First-principles data

hexagonal Sc3Cu2Zn3 [P-62m]; r2SCAN meta-GGA; calculated density: 5.547 g/cm³; average distance from each atom to its closest neighbor: 2.664 angstrom; average nearest-neighbor distance at the 9-coordinate Cu site: 2.677 angstrom
cubic Nb3WO8 [Pm-3m], +2.4% uniaxial strain along [111], other dimensions held; SevenNet-l3i5 (machine-learned potential); E(ε) − E(0): 5.592 meV per atom; uniaxial stress σ (positive in tension): 6.929 GPa
rhombohedral Fe2Ni2Tl [R-3m]; DFT-LDA; density of states within about 0.2 eV of the Fermi energy: 1.028 states/eV per atom; spin polarization near the Fermi level: -61.56 %; maximum atom-resolved spin moment: 2.874 μ_B
PtCo4Pd [P2/m]; N12; density of states within about 0.2 eV of the Fermi energy: 0.940 states/eV per atom; spin polarization near the Fermi level: -63.80 %; maximum atom-resolved spin moment: 1.717 μ_B
orthorhombic TiTaAl4 [Amm2]; HSE06 hybrid DFT; density of states within about 0.2 eV of the Fermi energy: 0.327 states/eV per atom
cubic LiPdGa2 [Fm-3m]; r2SCAN meta-GGA; V/N: 14.2 Å³ per atom [observed: volume 13.87 Å³/atom (diffraction)]
monoclinic ScInS3 [P2_1/m], on the lattice of ScInSe3; DFT (PBEsol); static dielectric constant κ: 12.0
orthorhombic BrCl [Cmcm], +1% biaxial strain in the (100) plane, other dimensions held; HSE06+BSE; E_b (lowest direct exciton): 1.656 eV; photon energy of the first optically allowed exciton resonance: 2.603 eV
rhombohedral Ag5Sn [R32], +2.4% biaxial strain in the (10-10) plane; HSE12s (remark: doubtful: the k-mesh, or the interpolation on it, may be too coarse); density of states within about 0.2 eV of the Fermi energy: 0.220 states/eV per atom
B2 CoAl [Pm-3m]; DFT-LDA; V/N: 10.9 Å³ per atom
Y4Te3Se5 [Fmm2]; PET-MAD-S 1.6 (machine-learned potential); Hill shear modulus: 24.82 GPa; isotropic Young's modulus in the Voigt–Reuss–Hill (VRH) scheme: 66.71 GPa; max. Γ phonon freq. (computed cell): 186.1 cm-1; Hill-averaged Poisson ratio: 0.344; longitudinal sound velocity v_l (polycrystalline): 4.098 km s⁻¹; transverse acoustic velocity v_T in polycrystalline form: 1.998 km s⁻¹
spinel MgV2O4 [Fd-3m]; r2SCAN meta-GGA (remark: not the ground state); net magnetization: 0.57 Bohr magnetons per atom
rhombohedral Al2B3N5 [R3m], -1.5% biaxial strain in the (0001) plane; r2SCAN meta-GGA; computed electronic band gap: 3.16 eV
cubic ZrIrCoAl [F-43m]; RPA@PBEsol (remark: doubtful: it includes the strain energy of another functional's geometry); formation energy per atom: -0.73 eV atom⁻¹
TiCrN [P4/nmm]; RPA@r²SCAN; formation energy per atom: -1.15 eV atom⁻¹
orthorhombic TlOCl [Pmmn]; M06-2X; computed electronic band gap: 4.79 eV
orthorhombic Mn5Ge [Cmmm]; DFT-LDA; net magnetization: 0.54 Bohr magnetons per atom
BaMgAu2 [R-3m]; DFT-LDA; density of states within about 0.2 eV of the Fermi energy: 0.476 states/eV per atom; mean magnitude of the group velocity on the Fermi surface: 6.263 10⁵ m/s
trigonal ordered Ge0.6875Sn0.3125 [P3m1]; r2SCAN meta-GGA; calculated density: 5.435 g/cm³; average distance from each atom to its closest neighbor: 2.550 angstrom; cell length a: 4.197 angstrom; unit cell dimension c: 27.90 angstrom; average nearest-neighbor distance at the 4-coordinate Sn site: 2.701 angstrom
MgHgSe2 [I-42d], -1% uniaxial strain along [001]; HSE06 hybrid DFT; cell length a: 6.070 angstrom; unit cell dimension c: 12.07 angstrom; calculated density: 5.719 g/cm³; average distance from each atom to its closest neighbor: 2.600 angstrom; shortest Se nearest-neighbour distance: 2.576 angstrom; distance from Se to its farthest first-shell neighbor: 2.672 angstrom
tetragonal Li2MgCdAs2 [P-4m2]; DFT (PBEsol); bulk modulus B: 51 GPa
trigonal TiMo2SiC4 [P3m1]; HSE06 hybrid DFT; formation energy per atom: 0.11 eV atom⁻¹
A15 Nb3Ge, +0.75% uniaxial strain along [110]; r2SCAN meta-GGA (remark: doubtful: the cells may differ in a second way, such as a distortion that only some of them made, so their differences needn't come from the stated change); shortest Ge nearest-neighbour distance: 2.872 angstrom
Cu2GaAlS4 [I-42m]; r2SCAN meta-GGA; static dielectric constant κ: 8.8